With HSE06 hybrid DFT, we obtain for CsSH [Pnna] an E_form of -0.85 eV per atom. Measurements on CsSH (Pm-3m) find a formation enthalpy of -263 kJ/mol (298 K).
With r2SCAN meta-GGA, we obtain for CoTc3Ge4 [R3] an E_form of -0.12 eV per atom.
Calculations on Cr5B6 [Cmmm] with r2SCAN meta-GGA yield an E_form of -0.39 eV per atom.
With r2SCAN+rVV10, we obtain for ScSbO3 [R-3] an E_form of -2.63 eV per atom.
Calculations on K2Zn(SO4)2·6H2O [P21/c] with r2SCAN meta-GGA yield an E_form of -1.39 eV per atom.
With r2SCANh, we obtain for Ni3CdInS2 [R-3m] an E_form of -0.49 eV per atom.
With HSE06 hybrid DFT, we obtain for V2Ta2TiO10 [P-421m] an E_form of -2.96 eV per atom.
Calculations on Mg2Pb3Se5 [R-3m] with r2SCAN+rVV10 yield an E_form of -0.95 eV per atom.
With r2SCANh, we obtain for HgCu23As7PoS32 [Cm] an E_form of -0.28 eV per atom.
Calculations on MgNb2O6 [P3] with r2SCAN meta-GGA yield an E_form of -2.94 eV per atom. Experiment gives MgNb2O6 (Pbcn) a formation enthalpy of -2576 kJ/mol (powder, DSC heat of reaction of MgO with Nb2O5).
With HSE06 hybrid DFT, we obtain for CuCa2O3 [Immm] an E_form of -2.23 eV per atom.
Calculations on IrAgO3 [Pmma] with r2SCAN meta-GGA yield an E_form of -0.60 eV per atom.
Calculations on Zr5Hf3O15 [Fmm2] with r2SCAN meta-GGA yield an E_form of -3.61 eV per atom.
Calculations on Mo36N19 [Cm] with r2SCAN meta-GGA yield an E_form of -0.36 eV per atom.
Calculations on Ti8O15 [C2/m] with GGA-PBEsol yield an E_form of -3.10 eV per atom. When Ti8O15 (P-1) is measured, the formation enthalpy is -7105 kJ/mol (298 K).
With r2SCAN+rVV10, we obtain for Ca4Ge2S3 [P63/mmc] an E_form of -1.83 eV per atom.